Calculated properties

Mn4VFeGe2N2 (I422); DFT (r2SCAN) (remark: doubtful); net spin moment: 1.05 μ_B/atom
BaSmFe2O5 (P4/mmm); DFT-PBEsol; net spin moment: 1.31 μ_B/atom
Hg2CuTi-type Mn$_2$CoGe, +3.6% uniaxial strain along [110]; vdW-DF-cx (remark: doubtful); net spin moment: 0.74 μ_B/atom [measured: unstrained Mn2CoGe (F-43m): saturation moment per atom = 0.7475 μB (polycrystal, 5 K, SQUID)]
CsErS$_2$ (#194); TASK (remark: not the ground state); net spin moment: 0.75 μ_B/atom
Ir$_4$Mn (#12), at 8 GPa; BEEF-vdW; net spin moment: 0.00 μ_B/atom
CrMn2I6 (C2/m), +0.5% biaxial strain in the (001) plane; vdW-DF; net spin moment: 1.56 μ_B/atom
Fe$_2$InGa$_3$Se$_8$ (#5), spins alternating (001) planes; DFT (r2SCAN); net spin moment: 0.00 μ_B/atom
manganese aluminum boride MAB phase, -1.2% biaxial strain in the (100) plane; hybrid DFT (HSE06); net spin moment: 0.20 μ_B/atom
Fe$_5$GaSn$_2$ (#123); DFT (r2SCAN); net spin moment: 1.56 μ_B/atom
ScPtCo$_2$ (#123), spins parallel; HISS; net spin moment: 0.72 μ_B/atom
tetragonal Ca2FeMoO6 (I4/m), using the Sr2FeMoO6 cell parameters; DFT (r2SCAN); net spin moment: 0.40 μ_B/atom [measured: Ca2FeMoO6 (P21/c): net moment = 0.36 μB/atom (give or take 0.1, with Fe on 4% of the Mo sites, at 5 K, by SQUID magnetometry, on a polycrystal)]
MnNi (#123), on the lattice of MnPd; DFT-PBEsol; net spin moment: 0.00 μ_B/atom